Q: What does GGA-PBEsol give for the rock-salt tin(II) telluride(0 0 1) surface (12.6 Å film) (remark: doubtful: the k-points may have missed a band edge, or a crossing of bands)?
A: The ionization potential is 4.2 eV.

Q: What does GGA-PBE give for the (010) surface of Ba2PdO3 [Immm] (8.3 Å film)?
A: The surface energy is 0.8 J/m2.

Task: estimate the GGA-PBEsol result for W2Re [Fmmm].
Answer: density of states within about 0.2 eV of the Fermi level 0.758 states/eV per atom and mean Fermi velocity 6.738 10⁵ m/s

Q: What does TPSS give for a film with its surfaces parallel to the (100) planes of Ga₂PAs (about 8 Å thick ({11-20} on the underlying hexagonal axes), with Sb for the outermost As)?
A: The computed smallest direct gap is 1.779 eV.

Q: What does GGA-PBEsol give for the orthorhombic MnFeB₂(0 1 0) surface [Pmc2₁, No. 26] (8.1 Å film)?
A: The surface energy is 3.5 J/m2.

Task: estimate the WC result for Si substituting for B (Si(B)) (site 6 of 6) in monoclinic B₂NAs [Pm, No. 6] (16.7% Si).
Answer: density of states within about 0.4 eV of the Fermi level 0.166 states/eV per atom

Task: estimate the PET-OMat-S (machine-learned potential) result for orthorhombic ZrGeSi [F222, No. 22].
Answer: formation energy -0.5 eV/atom

Q: What does PBE+D3(BJ) give for a two-dimensional (2D) nanosheet of hexagonal InGaSe₂ [P6₃mc, No. 186] (1 layer)?
A: The formation energy is -0.4 eV/atom.

Q: What does GGA-PBE give for the tetragonal HfCoNiSi₂(1 0 0) surface [I-4m2, No. 119] (7.4 Å film)?
A: The density of states within about 0.2 eV of the Fermi level is 0.751 states/eV per atom.

Q: What does r²SCAN give for the rhombohedral HfZrC₂(10-10) surface [R-3m, No. 166] (5.7 Å film)?
A: The density of states within about 0.2 eV of the Fermi level is 0.543 states/eV per atom.

Task: estimate the GGA-PBE result for a neutral Al vacancy in Ca4Al6O12S [I-43m] (46-atom cell).
Answer: net spin moment of the cell 3 μB and largest spin moment on one atom 0.461 μB

Q: What does PBE+D3(BJ) give for a neutral missing S atom (v(S)) (next to 3 Hf) in trigonal HfSnS₂Se₂ [P3m1, No. 156] (24-atom cell, from the pure elements)?
A: The formation energy is 4.3 eV.

Q: What does r²SCAN give for trigonal Cr₄MoW₃N₈ [P-3m1, No. 164] (remark: doubtful)?
A: The computed band gap is 0.0 eV.

Task: estimate the rVV10 result for GeSb2SeTe3 [R3m].
Answer: computed band gap 0.2 eV

Q: What does GGA-PBE give for As substituting for Te (As(Te)) in monoclinic Cd₄SSe₂Te [Pm, No. 6] (1 in 4)?
A: The computed widest gap near the Fermi level is 0.294 eV and the computed gap between filled and empty levels is 0.000 eV.

Q: What does GGA-PBE give for the (0 1 0) surface of orthorhombic strontium chloride (SrCl₂) [Pnnm, No. 58] (16.6 Å film)?
A: The ionization potential is 7.5 eV.

Q: What does HSE06@PBE give for the B1 sodium chloride(1 1 0) surface (4.0 Å film)?
A: The computed smallest direct gap is 5.768 eV.
When bulk NaCl (Fm-3m) is measured, the band gap is 8.75 eV.

Task: estimate the revTPSS result for S substituting for Cl (S(Cl)) in rhombohedral silver chloride (AgCl) [R-3m, No. 166] (under -3% of biaxial strain in the (111) plane, 12.5% S).
Answer: computed widest gap near the Fermi level 0.712 eV and computed gap between filled and empty levels 0.000 eV
Experimentally, undoped AgCl (Fm-3m) has a band gap of 3.0 eV.

Task: estimate the GGA-PBEsol result for the (0 1 0) surface of monoclinic hafnium titanate (HfTiO₄) [Pc, No. 7] (4.9 Å film).
Answer: surface energy 0.8 J/m2

Q: What does GGA-PBEsol give for a neutral missing Ir atom (v(Ir)) in tetragonal WIrO₆ [P4/mmm, No. 123] (32-atom cell, from the pure elements) (remark: doubtful: it includes the strain energy of another functional's geometry)?
A: The formation energy is 9.7 eV.

Task: estimate the r²SCAN result for the trigonal Mg₂ZnO₃(11-20) surface [P-3m1, No. 164] (7.5 Å film).
Answer: ionization potential 4.8 eV

Task: estimate the r²SCAN result for orthorhombic AlGa₂As₃ [Cmc2₁, No. 36].
Answer: volume 23 Å³/atom

Q: What does BLYP give for the rhombohedral MgZn₄SSe₄(11-20) surface [R3m, No. 160] (8.1 Å film)?
A: The ionization potential is 5.6 eV.

Task: estimate the r²SCAN result for Mn substituting for Li (site 1 of 2) in β-Li3PO4 [Pmn21] (8.33% Mn).
Answer: net spin moment of the cell 4 μB and largest spin moment on one atom 3.929 μB